crystal; space group; system; functional; remark; result; expt.
Mg2ZrCu; I4/mmm; -; HSE06 hybrid DFT; -; calculated band gap 0.00 eV; -
BiSbAlS4Br; Cm; ε_biax = -2.4% in the (001) plane, all other strains zero; HSE06+D3(BJ); -; "calculated smallest direct gap 2.198 eV; energy relative to the unstrained cell 11.54 meV/atom; mean in-plane stress, positive in tension -3.735 GPa"; -
Hf2CN; I4_1/amd; -; TM; -; volume 11.9 Å³/atom; -
Ga2AlBAs4; P3m1; -; r2SCAN meta-GGA; -; volume 20.5 Å³/atom; -
Y6Zn3AlGa2; Immm; +3.6% [001] uniaxial strain; r2SCAN meta-GGA; without LO-TO splitting; top optical phonon 263 cm-1; -
TiTaAl2; P2/m; -; AM05; -; "density of states within about 0.2 eV of the Fermi level 0.915 states/eV per atom; mean Fermi velocity 2.776 10⁵ m/s"; -
CaGeP2; I-42d; -; PET-OMAD-S (machine-learned potential); -; energy of formation -0.53 eV/atom; -
In2AlGaTe3Se; Cm; -; DFT (PBEsol); -; "transverse speed of sound in a polycrystal 1.496 km/s; elastic Debye temperature 162.1 K"; -
SnSi5; P3m1; -1.5% biaxial strain in the (0001) plane; mBEEF; -; volume 21.6 Å³/atom; -
MgCdZnTe2Se; C2; -; HSE06 hybrid DFT; -; calculated smallest direct gap 2.116 eV; -
ZrSc2Pt3Pd3In3; Imm2; biaxially strained by +2% in the (100) plane; DFT (PBEsol); -; "density of states within about 0.4 eV of the Fermi level 0.524 states/eV per atom; energy relative to the unstrained cell 9.311 meV/atom; mean in-plane stress, positive in tension 4.129 GPa"; -
Al5PSb4; I-4; -; DFT (PBEsol); -; "lowest optical phonon at the zone centre (negative if imaginary) 79.60 cm⁻¹; mean electronic relative permittivity 11.48; mean lattice thermal conductivity at 300 K 24.40 W/(m K); lattice thermal conductivity across the c axis at 300 K 24.16 W/(m K); lattice thermal conductivity along the c axis at 300 K 24.88 W/(m K); mean lattice thermal conductivity at 300 K with a single isotope of each element 24.74 W/(m K)"; -
La2TiO5; Cmcm; -; PET-OMat-S (machine-learned potential); -; volume 16.8 Å³/atom; La2TiO5 (Pnma): volume = 15.47 Å³/atom (diffraction)
strontium zinc oxide; R-3m; -; PET-OMAD-S (machine-learned potential); -; lowest optical phonon at the zone centre (negative if imaginary) 128.8 cm⁻¹; -
MnNiCu2; I-4m2; -; DFT (PBEsol); -; lowest optical phonon at the zone centre (negative if imaginary) 187.5 cm⁻¹; -
D022 TaNi3; -; biaxially strained by +1.2% in the (100) plane; r2SCAN meta-GGA; -; volume 12.1 Å³/atom; unstrained TaNi3 (I4/mmm): volume = 12.26 Å³/atom (diffraction)